Simulation summary

Q: What does DFT-PBEsol give for Pd₂NiCd intermetallic (Pmm2, #25)?
A: The V/N is 14.6 Å³ per atom.

Task: estimate the DFT-PBE result for lithium bismuth niobium oxide (Li₂BiNbO₆) (Amm2, #38) (+1.5% [010] uniaxial strain) (remark: doubtful).
Answer: electron effective mass m* 0.65 m₀

Q: What does DFT-PBEsol give for magnesium lanthanum lutetium oxide (MgLaLuO₄) (I4mm, #107) (under an applied pressure of 3 GPa)?
A: The V/N is 12.2 Å³ per atom.

Q: What does PET-OMAD-S (machine-learned potential) give for platinum sulfide (PtS) (P4₂/mmc, #131) (+1.5% (100) biaxial strain)?
A: The lowest ω_opt(Γ) (< 0 if imaginary) is 98.87 1/cm.

Q: What does DFT-PBE give for V2RhCoGe2 (Pmn21)?
A: The ΔE_f is -0.28 eV atom⁻¹.

Q: What does MACE-MPA-0 (machine-learned potential) give for rutile GeO₂?
A: The Voigt–Reuss–Hill shear modulus is 129.6 GPa, the Young's modulus (Voigt–Reuss–Hill average) is 320.9 GPa, the elastic stiffness constant C11 is 275.3 GPa, the elastic stiffness constant C12 is 139.2 GPa, the elastic stiffness constant C13 is 146.4 GPa and the elastic stiffness constant C33 is 474.8 GPa.
Experiment gives it a shear modulus of 150.9 GPa (rutile, 293 K, Hill average of single-crystal elastic constants, ultrasonic pulse), a Young's modulus of 378 GPa (tetragonal, isotropic average), a C11 of 337.2 GPa (rutile structure, 298 K), a C12 of 188.2 GPa (single crystal, ultrasonics), a C13 of 187.4 GPa (rutile structure, 298 K) and a C33 of 599.4 GPa (single crystal, ultrasonics).

Q: What does GFN1-xTB (tight binding) give for ordered Sn₀.₁₂₅Si₀.₈₇₅ (I4̄2m, #121)?
A: The B_0 is 86 GPa.

Task: estimate the DFT-PBEsol result for Au2SiPSb (Amm2).
Answer: V/N 21.2 Å³ per atom

Task: estimate the PET-MAD-S 1.6 (machine-learned potential) result for IrAgCuIn intermetallic (Pmmm, #47) (-2.25% equibiaxial strain in (001), other strain components zero).
Answer: E_strained − E_unstrained 19.44 meV/atom and avg. in-plane stress (+ = tension) -9.499 GPa

Task: estimate the DFT-r2SCAN result for Co (Fm3̄m, #225) (-1.2% (001) biaxial strain).
Answer: electronic DOS in a window of about ±0.2 eV centered on the Fermi energy 0.655 states/eV per atom, mean Fermi speed 5.358 10⁵ m/s, spin polarization near the Fermi level -61.80 %, maximum site-projected spin moment 1.894 Bohr magnetons, E_strained − E_unstrained 3.111 meV/atom and avg. in-plane stress (+ = tension) -3.414 GPa
In experiments on Co (cubic close-packed (fcc), nanocrystalline, Fm-3m), the ordered moment is 1.8 μB (film, 21.6 nm, for Co, 300 K, SQUID magnetometry).

Task: estimate the r²SCAN+D4 result for wurtzite AlAs (P6₃mc, #186) (-2.4% [112̄0] uniaxial strain).
Answer: E_strained − E_unstrained 5.109 meV/atom and uniaxial stress σ (positive in tension) -3.036 GPa

Task: estimate the DFT-PBE result for a 2D sheet of AlNbAs₂Br₂ (remark: doubtful).
Answer: IP 5.45 eV